Simulation summary

Task: estimate the DFT-HSE06 result for Zn7S5Se2 (space group Imm2).
Answer: computed widest gap near the Fermi level 2.853 eV and computed gap between filled and empty levels 2.853 eV

Task: estimate the vdW-DF-cx result for SrCoGe2 (space group R-3m).
Answer: computed band gap 0.0 eV

Q: What does rev-vdW-DF2 give for W2S3Te (space group C2/m)?
A: The mean electron mass is 0.56 electron masses.

Task: estimate the DFT (LDA) result for the WV4(0001) surface (space group R-3m) (t_film = 13.0 Å) (remark: doubtful: it includes the strain energy of another functional's geometry).
Answer: surface energy 3.2 J/m²

Task: estimate the DFT-HSE06 result for a neutral magnesium-on-zinc antisite (Mg_Zn) (site 1 of 2) in Zn3MgSi2O8 (space group C2) (28-atom supercell).
Answer: computed widest gap near the Fermi level 5.169 eV and computed gap between filled and empty levels 5.169 eV

Q: What does rVV10 give for a two-dimensional structure of ReMo3WS10 (space group Cm) (1-layer)?
A: The cleavage energy is 0.5 J/m².

Task: estimate the PBEsol+DMFT result for PdCo6 (space group R-3m).
Answer: largest lasting moment of a d shell in the paramagnet 0.980 μB, largest instantaneous moment of a d shell 1.681 μB and mass enhancement of the quasiparticles 2.333

Q: What does DFT-PBEsol give for Ga2AgPd6 (space group Fmmm)?
A: The bulk modulus is 176 GPa.

Q: What does DFT (LDA) give for the AlCo2Ti2(100) surface (space group P4/mbm) (t_film = 13.5 Å)?
A: The density of states within about 0.2 eV of the Fermi level is 0.714 states/eV per atom.

Task: estimate the DFT-r2SCAN result for a neutral oxygen monovacancy (V_O) (site 3 of 3) in Fe2K6O5 (space group Cm) (26-atom supercell) (remark: doubtful: the cell isn't fully relaxed).
Answer: net spin moment of the cell 0.000 μB and largest spin moment on one atom 3.265 μB

Q: What does DFT-PBEsol give for the SnCa2Ba(001) surface (space group Cmcm) (t_film = 13.5 Å)?
A: The surface energy is 0.6 J/m².

Task: estimate the MEAM (force field) result for D022 Pt3V.
Answer: volume 14 Å³ per atom
When it is measured, the volume is 14.36 Å³/atom (diffraction).

Task: estimate the DFT-PBEsol result for the Mo2WNb3(100) surface (space group Cmmm) (t_film = 6.8 Å) (remark: doubtful: the cells may differ in a second way, such as a distortion that only some of them made, so their differences needn't come from the stated change).
Answer: work function 4.7 eV

Q: What does DFT-HSE06 give for the Ir5TiSc4(110) surface (space group P4/mmm) (t_film = 6.5 Å)?
A: The work function is 4.3 eV.

Q: What does BLYP give for Sn2CuPdLa (space group P4/nmm) (remark: doubtful: it includes the strain energy of another functional's geometry)?
A: The energy of formation is -0.5 eV per atom.

Task: estimate the DFT-PBEsol result for the Sn2In3RhSc3(10-10) surface (space group P-62m) (t_film = 12.7 Å).
Answer: work function 3.8 eV